{"formula": "CrMoC2S2", "sg": "P2/m", "xc": "MACE-MPA-0 (machine-learned potential)", "atomic volume [Å^3/atom]": 13.4}
{"formula": "CdPbSe2", "sg": "P3m1", "case": "at 2 GPa", "xc": "CHGNet 0.3.0 (machine-learned potential)", "atomic volume [Å^3/atom]": 31.3}
{"formula": "HfZrTi2Mo8", "sg": "P3m1", "xc": "DFT-PBE", "atomic volume [Å^3/atom]": 17.6}
{"formula": "bronze-phase titanium(IV) oxide", "case": "+2.4% biaxial strain in the (010) plane", "xc": "MACE-MPA-0 (machine-learned potential)", "atomic volume [Å^3/atom]": 12.6, "measured": "unstrained TiO2 (P42/mnm): volume 10.38 Å³/atom (diffraction)"}
{"formula": "layered MnLi2O3", "case": "-1.6% uniaxial strain along [010]", "xc": "DFT (LDA)", "atomic volume [Å^3/atom]": 7.7, "measured": "unstrained MnLi2O3 (C2/m): volume 8.32 Å³/atom (diffraction)"}
{"formula": "ordered Mg0.5Zn0.5HfO3", "sg": "R3", "case": "-0.5% biaxial strain in the (11-20) plane", "xc": "DFT-r2SCAN", "atomic volume [Å^3/atom]": 11.3}
{"formula": "ordered PbHf0.5Ti0.5O3", "sg": "P4/mmm", "xc": "DFT-PBE", "atomic volume [Å^3/atom]": 13.5}
{"formula": "ditantalum pentoxide", "sg": "Pmmn", "case": "-1.5% uniaxial strain along [001]", "xc": "PET-OMat-S (machine-learned potential)", "atomic volume [Å^3/atom]": 14.0, "measured": "unstrained Ta2O5 (Pmmm): volume 12.73 Å³/atom (diffraction)"}